DFT results

Calculations on orthorhombic CsGe$_{3}$P$_{3}$ in Pmc2$_{1}$ with PBE yield a hole mass (harmonic mean over directions) of 0.934 m_e.
Calculations on cubic ScAl$_{3}$N$_{4}$ in P$\bar{4}$3m with PBEsol yield a static dielectric constant of 10.0. Experimentally, Al0.75Sc0.25N (wurtzite, P63mc) has a static permittivity of 12.5 (film, along c, impedance spectroscopy).
Calculations on tetragonal LaYAl$_{2}$O$_{6}$ in I$\bar{4}$2m (ε$_{biax}$ = -1.2% in the (001) plane) with MACE-MPA-0 (machine-learned potential) yield an energy relative to the unstrained cell of 3.234 meV/atom and a mean in-plane stress, positive in tension of -4.093 GPa.
Calculations on monoclinic PdPTe in Cm (+1% strain applied along the [100] axis) with LDA yield a longest distance from Te to its first shell of neighbours of 2.772 Å and a mean transverse strain of -0.397 %.
Calculations on hexagonal BaS in P6$_{3}$/mmc with PET-OMat-S (machine-learned potential) yield a lowest optical phonon at the zone centre (negative if imaginary) of 44.94 cm⁻¹.
With SevenNet-l3i5 (machine-learned potential), we obtain for ScGaO3 in I4/mcm a formation energy of -2.37 eV/atom.
Calculations on tetragonal Al$_{4}$P$_{2}$AsSb in P$\bar{4}$2m (uniaxial [110] strain of -3.6%, laterally clamped) with GW (G0W0 from PBE) yield a theoretical band gap of 0.82 eV.
Calculations on monoclinic HfZr$_{2}$O$_{6}$ in C2 (-3% strain applied along the [001] axis) with HSE06@PBE yield a theoretical smallest direct gap of 6.188 eV.
Calculations on rhombohedral Hf$_{3}$TiW$_{8}$ in R3m (+1.6% strain applied along the [0001] axis) with PET-OMat-S (machine-learned potential) yield a volume of 18.3 Å³/atom.
Calculations on tetragonal RuO$_{2}$ in I4$_{1}$/amd with PBEsol yield a formation energy of -0.91 eV/atom. In the lab, RuO2 (P42/mnm) shows a formation enthalpy of -305.1 kJ/mol, or -1.054 eV/atom (298 K, Kubaschewski thermochemical tables).
With PET-OMat-S (machine-learned potential), we obtain for rhombohedral SnC in R$\bar{3}$m (remark: without LO-TO splitting) a highest zone-center phonon of 805 cm-1.
With PBEsol, we obtain for hexagonal BAlN$_{2}$ in P$\bar{6}$m2 a lowest optical phonon at the zone centre (negative if imaginary) of -670.4 cm⁻¹.